Compound; Space group; System; measured; Theory; Remark; Electron affinity [eV]
Mg6SiGe2; Immm; (001) slab, d_slab = 13.5 Å; -; PBE; -; 3.1
PbSiGe2; P3m1; (11-20) slab, d_slab = 8.3 Å; -; PBE; -; 4.2
SnC (tin monocarbide); P63mc; (10-10) slab, 9.2 Å film with H-terminated surfaces; -; PBEsol; -; 2.8
MgCdTe2; I-42d; (110) surface, 4.6 Å film; -; optB88-vdW; -; 3.2
GaAlP2; R3m; (11-20) surface, 5.8 Å film; -; PBE; -; 5.2
GaAl2N3; -; thin (010)-oriented layer, parent-cubic {110} orientation, with a thickness of about 14 Å; -; revTPSS; -; 3.2
In2TeS; -; isolated sheet; -; PBE; doubtful; 3.9
ZnO (zinc(II) oxide); -; (10-10) slab, d_slab = 11.2 Å; electron affinity 4.6 eV ((10-10) face); PBEsol; -; 5.0
InGaAlAs3; P3m1; (11-20) surface, 6.2 Å film; -; HSEsol; -; 4.7
chalcopyrite copper indium ditelluride; -; (110) slab, d_slab = 4.5 Å; -; PBEsol+D3; -; 3.7
Sb4S3Te3; -; sheet; -; PBE; doubtful; 4.2
alpha-quartz SiO2; P3221; (0001) surface, 7.3 Å film; SiO2 (amorphous): electron affinity 0.9 eV (300 K, approximate); PBEsol+D3; -; 4.9